{"formula": "niobium phosphide", "sg": "I41md, #109", "xc": "PBEsol", "V/N [A^3/atom]": 15.7}
{"formula": "gadolinium orthogallate", "sg": "C2/m, #12", "xc": "PBE", "magnetization M [μ_B/atom]": 1.40}
{"formula": "CsCl-type AuTi", "xc": "PBE", "V/N [A^3/atom]": 17.6, "experiment": "volume = 17.23 Å³/atom (diffraction)"}
{"formula": "pyrochlore cadmium pyrotantalate", "case": "+3% (110) biaxial strain", "xc": "SevenNet-l3i5 (machine-learned potential)", "E_strain [meV per atom]": 20.61, "mean biaxial stress (tension positive) [GPa]": 8.122}
{"formula": "GaInSSe", "sg": "P-6m2, #187", "case": "+0.75% (0001) biaxial strain", "xc": "PET-OMAD-S+D3(BJ) (machine-learned potential)", "V/N [A^3/atom]": 23.9}
{"formula": "tantalum dioxyfluoride", "sg": "P4/mmm, #123", "case": "-3.6% axial strain along [001] at fixed cross-section", "xc": "PBE", "E_strain [meV per atom]": 24.33, "σ_uniaxial (tensile > 0) [GPa]": -14.40}
{"formula": "3R-silver indium oxide", "xc": "PET-OMat-S (machine-learned potential)", "softest optical mode frequency at q = 0 (negative if unstable) [cm^-1]": 79.15}
{"formula": "Au3Fe3O8", "sg": "R32, #155", "xc": "PBE", "density of states N(E) averaged over approximately E_F ± 0.4 eV [states/eV per atom]": 0.588, "spin polarisation of the electronic states near the Fermi level [%]": -57.06, "largest atomic spin magnetic moment [Bohr magnetons]": 2.466}
{"formula": "CdHgSe2", "sg": "P3m1, #156", "case": "sheared by +1.5% between the [1-100] and [0001] axes", "xc": "PBEsol", "softest optical mode frequency at q = 0 (negative if unstable) [cm^-1]": 24.32}
{"formula": "Ca2TiSnO6", "sg": "I4/m", "xc": "PBE", "effective mass of electrons [m0]": 0.68}
{"formula": "Ga2AlN3", "sg": "I-4m2", "xc": "PBE", "G_Hill [GPa]": 107.9, "modulus of elasticity (Hill average) [GPa]": 269.3, "stiffness matrix element C11 [GPa]": 356.1, "stiffness matrix element C12 [GPa]": 44.16, "stiffness matrix element C13 [GPa]": 136.5}
{"formula": "ZrHfC2", "sg": "R-3m, #166", "case": "-1.2% (0001) biaxial strain", "xc": "SevenNet-0 (machine-learned potential)", "V/N [A^3/atom]": 12.7}